DFT results

compound & symmetry & theory & result & lab value \\
\hline
Rh2MnPb & Fm-3m & r2SCAN meta-GGA & magnetisation 0.91 T; spin polarisation at Fermi level 58 % & saturation moment per atom = 1.03 μB (saturation magnetisation) \\
tetragonal Ag4Ba2MgSn3 & P-4m2, No. 115 & r2SCAN meta-GGA & electrons per atom (filled shells, Ba 5p) 6.0; band centre from the Fermi level (filled shells, Ba 5p) -13.70 eV; electrons per atom (filled shells, Ag 4d) 9.8; band centre from the Fermi level (filled shells, Ag 4d) -5.04 eV; electrons per atom (filled shells, Sn 5s) 1.7; band centre from the Fermi level (filled shells, Sn 5s) -7.26 eV & - \\
TaNb5Ru6 & Immm & r2SCAN meta-GGA & shear modulus 88.4 GPa; Young's modulus 237 GPa; Poisson ratio 0.34; density 11 g/cm³; hydrostatic bulk modulus 250 GPa; universal anisotropy index 0.13 & - \\
monoclinic C4H8Cd3N6O10S2 & P2_1/c, No. 14 & r2SCAN+rVV10 & electrons per atom (filled shells, Cd 4d) 10; band centre from the valence band top (filled shells, Cd 4d) -5.90 eV; electrons per atom (filled shells, C 2p) 2.5; band centre from the valence band top (filled shells, C 2p) -4.66 eV; electrons per atom (filled shells, O 2p) 5.0; band centre from the valence band top (filled shells, O 2p) -2.87 eV & - \\
monoclinic Cl6CsTiZn & C2, No. 5 & HSE06 hybrid DFT & sizes of the largest moments within atomic spheres (Ti) 0.83 μB & - \\
RbInSnCl4 & I4mm & r2SCAN+rVV10 & hole mass (in the ab plane) 0.14 m_e & - \\
MnAl2Te4 & I-4 & r2SCAN+rVV10 & hole mass (in the ab plane) 1.7 m_e; hole mass (along c) 1.3 m_e & - \\
tetragonal AuNiZn2 & P4/mmm, No. 123 & r2SCAN meta-GGA & colour CIELAB (L*) 76; colour CIELAB (a*) 10; colour CIELAB (b*) 9; colour CIELAB (C*) 14 & - \\
monoclinic CoPtTe4 & P2/m, No. 10 & r2SCAN+rVV10 & elastic constant (C44) 47.7 GPa; elastic constant (C55) 23.7 GPa; elastic constant (C66) 24.4 GPa; elastic constant (C15) 0.0 GPa; elastic constant (C25) -10.1 GPa; elastic constant (C35) 9.8 GPa & - \\
Pd5Zn2Al & Pbam & r2SCAN meta-GGA & electrons per atom (filled shells, Pd 4d) 9.5; band centre from the Fermi level (filled shells, Pd 4d) -3.03 eV; electrons per atom (filled shells, Zn 3d) 10; band centre from the Fermi level (filled shells, Zn 3d) -7.20 eV; electrons per atom (filled shells, Al 3p) 2.2; band centre from the Fermi level (filled shells, Al 3p) -3.87 eV & - \\
monoclinic Cu2NiZn & C2/m, No. 12 & r2SCAN meta-GGA & mean Bader basin volume (Ni) 11.8 Å³; mean Bader basin volume (Cu) 11.5 Å³; mean Bader basin volume (Zn) 11.4 Å³ & - \\
CsCl-type IrSc & - & r2SCAN meta-GGA & volume 16.6 Å³ per atom & volume = 16.48 Å³/atom (diffraction) \\